Calculated properties

rev-vdW-DF2 predicts that ordered Sn₀.₂₅Ge₀.₇₅Br₂ in No. 187 has a formation energy of -0.74 eV per atom.
PET-OMat-S (machine-learned potential) predicts that MnCr₂CoB₂ in No. 8 has a formation energy of -0.36 eV per atom.
GW (G0W0@PBE) gives AlN in Fm-3m a calculated band gap of 6.09 eV. When AlN (wurtzite, P63mc) is measured, the band gap is 6.1 eV (0 K).
PBEsol predicts that CoPtPdNi in No. 47 has a formation energy of -0.01 eV per atom.
LDA gives ordered Ge₀.₅Si₂Sn₀.₅C₂ in No. 156 (+1% equibiaxial strain in (10-10)) a density of states within about 0.2 eV of the Fermi level of 0.104 states/eV per atom.
rev-vdW-DF2 predicts that ordered Sr₀.₅Ca₀.₅HfO₃ in No. 38 (remark: doubtful: it includes the strain energy of another functional's geometry) has a formation energy of -3.57 eV per atom.
GW (G0W0@PBE) gives stishovite (SiO₂) in No. 136 (under an applied pressure of 8 GPa) a calculated smallest direct gap of 8.336 eV. In the lab, SiO2 (P42/mnm) at ambient pressure shows an optical gap of 8.75 eV (single crystal, 290 K, optical absorption threshold).
r2SCAN gives LuScSi₂O₇ in No. 15 (remark: doubtful) a hole mass (harmonic mean over directions) of 2.791 m_e.
PET-OMat-S (machine-learned potential) predicts that FePd in No. 221 (remark: not the ground state; without LO-TO splitting) has a highest zone-center phonon of 179 cm⁻¹.
MACE-MPA-0 (machine-learned potential) gives ScZnAlO4 in R3m a volume of 11.6 Å³ per atom.
PBEsol gives LaNbO₄ in No. 115 (with the lattice vectors of YNbO₄) a calculated smallest direct gap of 1.445 eV. As measured, LaNbO4 (C2/c) has an optical gap of 4.35 eV (from a fit that allows for excitons, at an unstated temperature, by diffuse reflectance, on a powder).
r2SCAN predicts that CsCl-type LuAu (under biaxial strain of +3% in the (001) plane, other dimensions fixed) has a density of states within about 0.2 eV of the Fermi level of 0.484 states/eV per atom, a mean Fermi velocity of 7.541 10⁵ m/s and a mean in-plane stress, positive in tension of 5.753 GPa.